First-principles data

CuBiS$_2$ (No. 122) by PBEsol => volume 23.6 Å³/atom; vs lab value: CuBiS2 (Pnma): volume 21.85 Å³/atom (diffraction)
Co$_3$Au$_3$Sn$_2$ (No. 6), using the Co$_3$Cu$_3$Sn$_2$ cell parameters by r2SCAN (remark: doubtful: it relaxed to a cell whose proportions differ from the given one's by over 8%) => calculated band gap 0.00 eV
LaB6 (Pm-3m) by SevenNet-l3i5 (machine-learned potential) => volume 10.3 Å³/atom; vs lab value: volume 10.26 Å³/atom (diffraction)
HfZrMo$_4$O$_{16}$ (No. 5), +1% (001) biaxial strain, out-of-plane dimension fixed by PBEsol (remark: doubtful) => hole mass (harmonic mean over directions) 2.110 m_e
BaNdPt4 (F-43m) by MACE-MPA-0 (machine-learned potential) => lowest optical phonon at the zone centre (negative if imaginary) 77.04 cm⁻¹
Fe$_4$Co$_2$PtNi$_3$ (No. 38) by PBEsol => density of states within about 0.2 eV of the Fermi level 0.800 states/eV per atom, spin polarisation near the Fermi level -40.39 %, largest spin moment on one atom 2.715 μB
Fe$_2$NiPb (No. 123) by LDA => formation energy 0.31 eV/atom
PtSnMoS$_6$ (No. 156) by rMGGAC => density of states within about 0.2 eV of the Fermi level 0.182 states/eV per atom
In4AlP4As (I-4m2) by HSE06 (remark: doubtful: it includes the strain energy of another functional's geometry) => formation energy -0.40 eV/atom
Y$_4$Ir$_3$Au (No. 123) by rSCAN (remark: doubtful: it includes the strain energy of another functional's geometry) => formation energy -0.93 eV/atom
beta-oxygen (O), +2% (0001) biaxial strain, out-of-plane dimension fixed by HSEsol => largest spin moment on one atom 0.830 μB
In$_2$SeS (No. 164) by rev-vdW-DF2 (remark: without LO-TO splitting) => highest zone-center phonon frequency 267 cm-1